PBE run on InGaSbAs (Pmm2) finished: mean atomic volume = 29.8 Å3/atom
MACE-MPA-0 (machine-learned potential) run on zinc metasilicate (Cm, #8) finished: mean atomic volume = 10.5 Å3/atom; vs lab value: ZnSiO3 (C2/c): volume = 11.05 Å³/atom (diffraction)